InSbSTe2 (R3m), atomically thin sheet, 2 layers thick by PBE+D3(BJ) (remark: doubtful) -> IP 5.78 eV
ordered Cd0.5Hg0.5S0.5Te0.5 (P3m1) by SevenNet-l3i5 (machine-learned potential) (remark: without LO-TO splitting) -> maximum zone-center phonon frequency (no LO-TO splitting) 239 cm-1
V2NbB2C (P-3m1) by RPBE -> formation energy from the elements -0.46 eV/atom
BaSr2TiMoO8 (R3m) by DFT-PBEsol -> calculated density 4.833 g/cc, mean distance to the closest neighbouring atom 1.942 Å, unit cell dimension a 5.821 Å, c-axis length 20.53 Å, Ba–neighbour distance averaged over the 4 closest atoms 2.640 Å, Sr–neighbour distance averaged over the 4 closest atoms 2.541 Å
ordered Mg0.75Zn0.25Se (Pm-3m) by DFT-PBEsol -> bulk modulus 69 GPa
BP (boron phosphide) (P6_3/mmc), atomically thin sheet, 2 layers thick by rVV10 -> electron band mass 0.09 m_e
Al3AsSb2 (P-4m2), neutral interstitial aluminum, 24-atom cell, μi = μi(pure element) by DFT-PBE (remark: doubtful) -> formation enthalpy 2.00 eV
face-centered cubic gold by DFT-PBEsol -> volume per atom 17.1 A^3/atom; vs measured: volume 16.96 Å³/atom (diffraction)
VNbC2 (P-6m2), (11-20) face, 7.3 Å thin film by DFT-PBEsol -> mean density of states in a window of roughly ±0.2 eV centred on EF 0.513 states/eV per atom
TaOs2Al (Fm-3m) by PET-OMAD-S (machine-learned potential) -> volume per atom 14.6 A^3/atom
ordered VCoSn0.25Si0.75 (P-43m) by DFT-PBE -> mh* (harmonic average over directions) 1.728 m_e, isotropic shear modulus μ (Hill approximation) 90.79 GPa, VRH-averaged elastic modulus E 233.0 GPa, frequency of the highest optical mode at Γ in the computed cell 370.0 cm-1, ΔH_mix relative to VCoSi (F-43m) and VCoSn (F-43m) 38.40 meV atom⁻¹, VRH Poisson's ratio 0.283
ordered W0.5Mo0.5SSe (Cm), neutral tungsten-site vacancy, 36-atom cell, μi = μi(pure element) by r2SCAN+rVV10 (remark: doubtful: it includes the strain energy of another functional's geometry) -> formation enthalpy 6.20 eV
ordered Sn0.25Ge0.75 (C2/m), (001) face, H-capped slab of thickness 14.3 Å by PET-OMat-S (machine-learned potential) -> surface formation energy with respect to the bulk and H2 molecules 0.521 J/m^2
ordered In0.5Ga0.5Se0.5Te0.5 (R3m), atomically thin sheet, number of layers: 1 by HSE06@PBE (remark: doubtful) -> E_vac − E_CBM 4.43 eV
Na3AlP2 (Ibam) by MACE-MPA-0 (machine-learned potential) -> volume per atom 22.5 A^3/atom; vs measured: volume 22.63 Å³/atom (diffraction)
Al3Ga5N8 (I-4m2) by PW91 (remark: doubtful: it includes the strain energy of another functional's geometry) -> formation energy from the elements -0.85 eV/atom